First-principles data

Crystal	Symmetry	Case	Theory	Remark	Volume [Å³ per atom]	expt.
SnTi2Te6	P-31m	-	r2SCAN+rVV10	-	29.3	-
BaV2As2O11	R-3m	-	MACE-MPA-0 (machine-learned potential)	-	15.1	-
Cu$_3$AgBr$_4$Cl$_4$	C2/m, No. 12	-	rVV10	-	24.5	-
MoRhPt$_2$Al$_4$	P4mm, No. 99	-	r2SCAN+SOC	-	14.2	-
CeRuAsO	P4/nmm, No. 129	-	HSE	doubtful	17.6	-
FeAu3	I4/mmm	-	SevenNet-l3i5 (machine-learned potential)	-	16.5	-
Zr$_4$PtGa	I422, No. 97	-	DFT-LDA	-	19.1	-
TaAsO5	P4/nmm	-2.4% uniaxial strain along [110]	PET-OMAD-S (machine-learned potential)	-	12.8	-
Al$_2$BiSbTe$_4$	P2/m, No. 10	under 1 GPa	DFT-LDA	-	26.3	-
In$_2$Ga$_2$P$_3$Bi	Cmm2, No. 35	-	PET-OMAD-S (machine-learned potential)	-	25.2	-
ScMnCo$_4$	F$\bar{4}$3m, No. 216	-	GGA-PBEsol	-	12.4	-
HfSn$_2$S$_5$Se	Cm, No. 8	-1.5% [001] uniaxial strain	optB88-vdW	-	23.9	-
In3GaSe3S	Cm	-	HSE06+D3(BJ)	-	26.3	-
CuAlGaS3Br	Cm	-	r²SCAN	-	21.6	-
lanthanum yttrium oxide (LaYO$_3$)	R$\bar{3}$, No. 148	-	GGA-PBEsol	-	15.7	-
CaAg$_2$Sn	P4/mmm, No. 123	-	r²SCAN	-	22.2	-
ZrMoN	P4/nmm, No. 129	-1% [110] uniaxial strain	PET-OMat-S (machine-learned potential)	-	13.5	-
TaTi$_3$CN	Imm2, No. 44	-	GGA-PBEsol	-	13.0	-
In$_4$N$_2$PAs	Pmm2, No. 25	-	HISS	-	20.2	-
BiP$_5$	Cm, No. 8	-	r2SCAN+D3(BJ)	-	21.6	-
ScSn$_2$TaO$_6$	Amm2, No. 38	-	PET-MAD-S 1.6+D3(BJ) (machine-learned potential)	-	13.7	-
AgAl$_3$	P2$_1$/m, No. 11	-	r²SCAN	-	16.3	-
full-Heusler CrCo$_2$Al	-	biaxially strained by +2% in the (001) plane	optB88-vdW	-	11.7	-
hafnium oxide (HfO$_2$)	C2/m, No. 12	-	TPSSh	-	14.5	HfO2 (P21/c): volume = 11.53 Å³/atom (diffraction)
KNaIn$_2$I$_3$Br	Pm, No. 6	-	PET-OMAD-S (machine-learned potential)	-	37.7	-
Al$_2$AsSb	P3m1, No. 156	biaxially strained by -1.2% in the (10$\bar{1}$0) plane	GGA-PBEsol	-	25.6	-
Sc3RbCu2O6	C2/m	-	r²SCAN	-	14.1	-
CsAg5Bi2	P3m1	-	r²SCAN	-	28.7	-
Mg2LuAs2	P-3m1	-	r²SCAN	-	21.5	-
potassium bismuth sulfide (KBiS$_2$)	R3m, No. 160	-	HSE	-	27.4	KBiS2 (R-3m): volume = 27.18 Å³/atom (293 K, diffraction)
BeHg$_3$Se$_2$Te$_2$	Pmm2, No. 25	-	GGA-PBEsol	-	28.2	-
MgCd$_2$Zn$_2$O$_5$	R3m, No. 160	-	HISS	-	13.3	-